Simulation summary

Task: estimate the r²SCAN+U result for Cr₂ClF₅ (I4₁md, #109).
Answer: ρ 2.73 g/cc and formation energy with respect to competing phases 46 meV/atom

Q: What does r²SCAN+rVV10 give for LaZnSb₂ (P4/nmm, #129)?
A: The modulus of rigidity is 21 GPa and the modulus of elasticity in tension is 56 GPa.

Task: estimate the DFT (r2SCAN) result for potassium iodide (Pm3̄m, #221).
Answer: total magnetic moment per atom 0.00 μB per atom

In experiments on Cs2TeCl6 (Fm-3m), the optical gap is 3.15 eV (powder, 300 K, UV-vis absorption).
Task: estimate the DD-RSH-CAM with spin-orbit coupling result for vacancy-ordered double perovskite cesium tellurium chloride (Fm3̄m, #225).
Answer: calculated band gap 4.39 eV

Task: estimate the DFT (r2SCAN) result for Lu2Rh2O7 (Fd-3m).
Answer: calculated band gap 0.00 eV

Q: What does DFT (PBE) give for TlVCl₃ (P6₃/mmc, #194)?
A: The E_form is -1.18 eV atom⁻¹.

Q: What does DFT (r2SCAN) give for Li₂TlAgF₆ (R3̄, #148)?
A: The ρ is 4.82 g/cc, the formation energy with respect to competing phases is 203 meV/atom and the atomisation energy per atom is 3.46 eV atom⁻¹.

Task: estimate the DFT (r2SCAN) result for Si₃KrO₆ (R3̄m, #166).
Answer: total magnetic moment per atom 0.00 μB per atom

Task: estimate the DFT (r2SCAN) result for SrCa₂N₂ (P3̄m1, #164).
Answer: ρ 3.52 g/cc, formation energy with respect to competing phases 37 meV/atom and atomisation energy per atom 3.93 eV atom⁻¹

Task: estimate the r²SCAN+U result for BaMnFe₄O₈ (P6̄2m, #189).
Answer: E_form -1.94 eV atom⁻¹

Task: estimate the DFT (r2SCAN) result for TaNi₃ (Pm3̄m, #221).
Answer: total magnetic moment per atom 0.20 μB per atom

Q: What does DFT (r2SCAN) give for GdPtGe (Pnma, #62)?
A: The highest magnetic moment on any atom is 7.06 μ_B, the spontaneous magnetization is 0.00 T, the Fermi-level spin polarization magnitude is 0.0 % and the ferromagnetic stabilization energy relative to the lowest competing magnetic order is -7 meV per magnetic atom.